DFT results

According to MACE-MPA-0 (machine-learned potential), Ni3RuSi8 in #221 (+0.8% isotropic strain within the (001) plane) has a volume of 14 Å³/atom.

At the r2SCAN level, AgCuB2S4 in #82 shows a volume of 15 Å³/atom.

According to r2SCAN+rVV10, NbCo2B2 in I4/mmm has a volume of 9 Å³/atom.

According to r2SCAN+SOC, AlGa4N3Sb2 in #160 has a volume of 17 Å³/atom.

According to HSE12, K2NiF4-type Rb2ZnF4 in I4/mmm has a volume of 17 Å³/atom.

According to PET-MAD-S 1.6 (machine-learned potential), Mo4TiSc in #216 has a volume of 17 Å³/atom.

At the SOGGA11 level, MoCrTa4Ti4 in #2 (-3.6% isotropic strain within the (001) plane) shows a volume of 17 Å³/atom.

According to r2SCAN, NaK2H2F in #63 has a volume of 18 Å³/atom.

According to r2SCAN, GaCuPdLa in #160 has a volume of 20 Å³/atom.

Experiment gives PtSn2 (Fm-3m) a volume of 22.25 Å³/atom (diffraction). At the LDA level, fluorite-type PtSn2 in Fm-3m shows a volume of 22 Å³/atom.

In the lab, Au (Fm-3m) shows a volume of 16.96 Å³/atom (diffraction). According to LDA, Au in Fm-3m has a volume of 17 Å³/atom.

At the PET-OMat-S (machine-learned potential) level, NiRhNb in #194 shows a volume of 14 Å³/atom.

In the lab, unstrained ZnS (P63mc) shows a volume of 19.81 Å³/atom (diffraction). At the CHGNet 0.3.0+D3(BJ) (machine-learned potential) level, wurtzite ZnS in P63mc (+2% biaxial strain in the (10-10) plane) shows a volume of 20 Å³/atom.

At the rVV10 level, GeClI in #62 shows a volume of 31 Å³/atom.

According to r2SCAN, Zn3Cd2MgTe6 in #25 has a volume of 32 Å³/atom.

At the r2SCAN level, RuLiF6 in #149 shows a volume of 12 Å³/atom.